DFT results

formula  space group  system  method  remark  result  experiment
ordered Zn₀.₅Mg₀.₅S  P4/mmm  -  r²SCAN+D4  -  volume 16.7 Å³/atom  -
Sc₄AuGa₃  P4/mmm  -  hybrid DFT (HSE06)  -  volume 19.1 Å³/atom  -
MgZn₂Se₃  I-4m2  biaxially strained by -3% in the (001) plane  DFT (r2SCAN)  -  lattice constant a 3.943 Å; lattice constant c 17.93 Å; density 4.670 g/cm³; mean distance to the nearest neighbour 2.459 Å; shortest distance from Mg to its first shell of neighbours 2.536 Å; longest distance from Mg to its first shell of neighbours 2.536 Å  -
SnSi5  P3m1  -  MACE-MPA-0 (machine-learned potential)  without LO-TO splitting  highest zone-center phonon frequency 418 cm-1  -
Ti₆PdSn  Pm-3  -  PET-MAD-S 1.6 (machine-learned potential)  -  shear modulus (Hill average) 50.47 GPa; Young's modulus (Hill average) 132.4 GPa; elastic constant C11 198.4 GPa; elastic constant C12 76.42 GPa; elastic constant C44 44.46 GPa; Poisson's ratio (Hill average) 0.311  -
Hf₂SnSb₃  P-4m2  biaxially strained by +1.5% in the (100) plane  hybrid DFT (HSE06)  -  density of states within about 0.2 eV of the Fermi level 0.326 states/eV per atom; energy relative to the unstrained cell 5.360 meV/atom; mean in-plane stress, positive in tension 2.281 GPa  -
K₂NaIrH₆  Fm-3m  biaxially strained by -0.8% in the (110) plane  DFT (LDA)  -  volume 12.0 Å³/atom  -
BaAgSnSb  Cmcm  -  DFT (r2SCAN)  -  density of states within about 0.2 eV of the Fermi level 0.328 states/eV per atom  -
Cu₃TaS₃Te  R3m  shear strain of +2.25% between the [0001] and [1-100] directions  DD-RSH-CAM  -  calculated band gap 2.89 eV  -
YOF  P4/nmm  -  hybrid DFT (HSE06)  -  calculated smallest direct gap 4.338 eV  YOF (R-3m): band gap 7.2 eV (powder)
Ta₂VMo₂  R-3m  -  PET-MAD-S 1.6 (machine-learned potential)  -  shear modulus (Hill average) 67.71 GPa; Young's modulus (Hill average) 179.4 GPa; elastic constant C11 257.6 GPa; elastic constant C12 127.6 GPa; elastic constant C13 123.5 GPa; elastic constant C33 268.3 GPa  -
L12 Pt₃Al  -  biaxially strained by -2.4% in the (001) plane  DFT-PBEsol  -  lowest optical phonon at the zone centre (negative if imaginary) 104.8 cm⁻¹  -